DFT results

formula & symmetry & expt. & theory & remark & result \\
\hline
LiH4IO6·H2O & P-1 & - & HSE06 & - & high-frequency dielectric constant 2.67; refractive index n 1.64; birefringence Δn 0.081; below-gap reflectance 0.058; high-frequency polarizability α$_∞$ 11.2 Å³ per formula unit \\
Cr2SeS2 & Immm & - & HSE06 & - & high-frequency dielectric constant 10.7; refractive index n 3.27; birefringence Δn 0.233; below-gap reflectance 0.282; high-frequency polarizability α$_∞$ 17.3 Å³ per formula unit \\
BaScF$_5$ & C2/c & - & r2SCAN & has imaginary modes & high-frequency dielectric constant 2.59; refractive index n 1.61; birefringence Δn 0.019; below-gap reflectance 0.055; high-frequency polarizability α$_∞$ 7.88 Å³ per formula unit; maximum polar-mode LO frequency ω$_{LO}$ 591 cm-1 \\
LiTaO3 & P-1 & LiTaO3 (R3c): electronic permittivity = 4.53 (single crystal, along c, 300 K, infrared reflectivity fit), refractive index = 2.175 (single crystal, at 589 nm), size of the birefringence = 0.002 (stoichiometric, negative sign) & HSE06 & - & high-frequency dielectric constant 3.43; refractive index n 1.85; birefringence Δn 0.293; below-gap reflectance 0.089; high-frequency polarizability α$_∞$ 6.55 Å³ per formula unit \\
NiB$_2$S$_4$O$_{16}$ & C2/c & - & r²SCAN+U and HSE06 & - & high-frequency dielectric constant 2.46; vibrational part of the static dielectric constant 2.23; refractive index n 1.57; birefringence Δn 0.026; below-gap reflectance 0.049; high-frequency polarizability α$_∞$ 21.1 Å³ per formula unit \\
RhSeF & C2/m & - & r²SCAN and r²SCAN+rVV10 & - & high-frequency dielectric constant 8.20; vibrational part of the static dielectric constant 4.29; refractive index n 2.86; birefringence Δn 1.010; below-gap reflectance 0.233; high-frequency polarizability α$_∞$ 8.44 Å³ per formula unit \\
Ba3Hf2MoO9 & C2/m & - & r²SCAN+U and HSE06 & - & high-frequency dielectric constant 4.61; vibrational part of the static dielectric constant 26.5; refractive index n 2.15; birefringence Δn 0.026; below-gap reflectance 0.133; high-frequency polarizability α$_∞$ 27.9 Å³ per formula unit \\
Ti$_2$OF$_5$ & P3$_2$21 & - & r²SCAN+U and HSE06 & has imaginary modes & high-frequency dielectric constant 4.14; refractive index n 2.03; birefringence Δn 0.408; below-gap reflectance 0.116; high-frequency polarizability α$_∞$ 13.7 Å³ per formula unit; maximum polar-mode LO frequency ω$_{LO}$ 681 cm-1 \\
BiZnO$_3$ & R3 & - & r2SCAN & - & high-frequency dielectric constant 6.46; vibrational part of the static dielectric constant 21.0; refractive index n 2.54; birefringence Δn 0.160; below-gap reflectance 0.190; high-frequency polarizability α$_∞$ 9.77 Å³ per formula unit \\
AgBiOSe & P4/nmm & - & r2SCAN & - & high-frequency dielectric constant 11.2; refractive index n 3.35; birefringence Δn 0.193; below-gap reflectance 0.291; high-frequency polarizability α$_∞$ 14.1 Å³ per formula unit; maximum polar-mode LO frequency ω$_{LO}$ 484 cm-1 \\
alpha-RuP4 & P21/c & - & HSE06 & - & high-frequency dielectric constant 13.6; refractive index n 3.69; birefringence Δn 0.059; below-gap reflectance 0.328; high-frequency polarizability α$_∞$ 14.9 Å³ per formula unit \\
pseudobrookite-type aluminum titanate & - & refractive index = 1.98 (orthorhombic, at 589 nm, least principal value) & r2SCAN & - & high-frequency dielectric constant 3.85; vibrational part of the static dielectric constant 10.5; refractive index n 1.96; birefringence Δn 0.099; below-gap reflectance 0.105; high-frequency polarizability α$_∞$ 9.44 Å³ per formula unit \\
α-chromium oxyhydroxide & R3m & CrO(OH) (phase not stated): refractive index = 2.155 (at 589 nm, in the basal plane) & HSE06 & - & high-frequency dielectric constant 3.95; refractive index n 1.99; birefringence Δn 0.148; below-gap reflectance 0.109; high-frequency polarizability α$_∞$ 4.07 Å³ per formula unit \\
SrZn(AsO$_4$)(OH) & P2$_1$2$_1$2$_1$ & - & HSE06 & - & high-frequency dielectric constant 3.06; refractive index n 1.75; birefringence Δn 0.020; below-gap reflectance 0.074; high-frequency polarizability α$_∞$ 10.4 Å³ per formula unit \\
Y$_3$Ag$_4$AsS$_8$ & R$\bar{3}$m & - & r2SCAN & has imaginary modes & high-frequency dielectric constant 9.86; refractive index n 3.14; birefringence Δn 0.299; below-gap reflectance 0.267; high-frequency polarizability α$_∞$ 59.6 Å³ per formula unit; maximum polar-mode LO frequency ω$_{LO}$ 291 cm-1 \\
α-silver gallium oxide & R$\bar{3}$m & - & HSE06 & - & high-frequency dielectric constant 5.07; refractive index n 2.25; birefringence Δn 0.086; below-gap reflectance 0.148; high-frequency polarizability α$_∞$ 6.58 Å³ per formula unit \\
hafnium germanate (HfGeO$_4$) & I4$_1$/amd & - & r2SCAN & - & high-frequency dielectric constant 4.00; vibrational part of the static dielectric constant 9.59; refractive index n 2.00; birefringence Δn 0.104; below-gap reflectance 0.111; high-frequency polarizability α$_∞$ 8.31 Å³ per formula unit \\
strontium magnesium fluoride (SrMgF$_4$) & Cmcm & - & HSE06 & - & high-frequency dielectric constant 2.04; refractive index n 1.43; birefringence Δn 0.026; below-gap reflectance 0.031; high-frequency polarizability α$_∞$ 4.97 Å³ per formula unit \\
yttrium orthoaluminate (YAlO$_3$) & R$\bar{3}$c & YAlO3 (Pnma): refractive index = 1.97 (mean index), size of the birefringence = 0.017 (single crystal, at 589 nm); YAlO3 (orthorhombic distorted perovskite (Pbnm), Pnma): electronic permittivity = 3.7 (single crystal, along c, 300 K, spectroscopic ellipsometry) & r2SCAN & - & high-frequency dielectric constant 3.95; vibrational part of the static dielectric constant 38.9; refractive index n 1.99; birefringence Δn 0.046; below-gap reflectance 0.109; high-frequency polarizability α$_∞$ 5.97 Å³ per formula unit \\
AgPN$_2$ & I$\bar{4}$2d & - & HSE06 & - & high-frequency dielectric constant 5.21; refractive index n 2.28; birefringence Δn 0.048; below-gap reflectance 0.153; high-frequency polarizability α$_∞$ 6.15 Å³ per formula unit \\
KY(TeO3)2 & Pnma & - & r2SCAN & - & high-frequency dielectric constant 3.34; vibrational part of the static dielectric constant 6.09; refractive index n 1.83; birefringence Δn 0.080; below-gap reflectance 0.086; high-frequency polarizability α$_∞$ 18.4 Å³ per formula unit \\
BaCo$_2$Sn$_2$O$_7$ & C2/m & - & HSE06 & - & high-frequency dielectric constant 4.19; refractive index n 2.05; birefringence Δn 0.019; below-gap reflectance 0.118; high-frequency polarizability α$_∞$ 18.4 Å³ per formula unit \\
quartz-type boron phosphate & P3$_1$21 & refractive index = 1.642 (quartz type, at 589 nm); BPO4 (I-4): size of the birefringence = 0.0052 (at 1014 nm); BPO4 (tetragonal I-4): electronic permittivity = 2.7 (single crystal, in the basal plane, 300 K, FTIR reflectivity) & r2SCAN & - & high-frequency dielectric constant 2.69; vibrational part of the static dielectric constant 2.93; refractive index n 1.64; birefringence Δn 0.015; below-gap reflectance 0.059; high-frequency polarizability α$_∞$ 4.95 Å³ per formula unit \\
YBiSn$_2$O$_7$ & Imma & - & HSE06 & - & high-frequency dielectric constant 4.47; refractive index n 2.11; birefringence Δn 0.011; below-gap reflectance 0.128; high-frequency polarizability α$_∞$ 18.6 Å³ per formula unit \\